formula  space group  system  functional  remark  calculated Eg (direct) [eV]  observed
Cu2WS4  -  sheet  PBE  -  1.998  -
InGaO3  C2/m  at 4 GPa  HSE06@PBE  -  3.236  InGaO3 (β-Ga2O3 type, C2/m) at ambient pressure: band gap 3.3 eV (approximate)
cubic PbHfO3  Pm-3m  -  PBEsol+U  -  2.378  PbHfO3 (perovskite, Pbam): band gap 3.4 eV (optical measurement)
SiO2  C2221  -1.5% biaxial strain in the (100) plane  HSE06  -  7.591  unstrained SiO2 (P42/mnm): optical gap 8.75 eV (single crystal, 290 K, optical absorption threshold)
WMo3O12  Pm  under biaxial strain of -1.5% in the (001) plane  HSE06@PBE  -  3.580  -
In2Al2As2SbP  Pm  -  HSE06  -  1.034  -
CdBr2  R-3m  on the lattice of CdCl2  HSE06@PBE  -  4.062  unstrained CdBr2 (R-3m): band gap 4.5 eV
Ga7P6As  R3m  -  PBE  -  1.152  -
Ga2AlSb3  I-4m2  -  PBE0@PBE  -  1.297  -
W3MoS4Se4  Pm  -1.5% uniaxial strain along [010]  GFN1-xTB (tight binding)  -  1.486  -
Zn2SSe  P-4m2  -  PBE+D3  -  1.647  -
antifluorite Li2Te  Fm-3m  at a pressure of 2 GPa  r2SCAN  -  4.110  -
HgZnS2  P3m1  -  HSE06@PBE  -  1.454  -
LiBaLaTeO6  F-43m  -  r2SCAN  -  3.925  -
TaNbO5  P21/m  under biaxial strain of +3% in the (001) plane  HSE06@PBE  -  3.582  -
Ga5Al3N8  P3m1  -  HSE06@PBE  -  3.782  -
Pb2TiSnO6  Pmm2  under biaxial strain of +0.5% in the (010) plane  r2SCAN0  -  4.136  -
MgZnO2  R3m  -  PBEsol  -  1.602  MgZnO2 (alloy, P63mc): band gap 4.5 eV (film)
CsHgSbSe3  Cmc21  -1% biaxial strain in the (100) plane  PBE0@PBE  -  2.382  unstrained CsHgSbSe3 (Cmcm): band gap 1.6 eV (powder, diffuse reflectance)
ScAlN2  R-3m  -  PBEsol  -  2.523  -
GaAl3O6  R3  +3% uniaxial strain along [0001]  GW (G0W0@PBE)  -  7.112  GaAl3O6 (alloy, R-3c): band gap 7.88 eV (film, XPS energy-loss onset)
LaSi2TaO8  I-4m2  -  PBEsol  -  3.164  -
Ba3GeO4  Pm-3m  -  HSE06@PBE  doubtful: differences from other cells or methods may come from unequal k-meshes, smearings or other settings  2.318  -
In2AlGaP3As  Amm2  -  PBEsol  -  0.709  -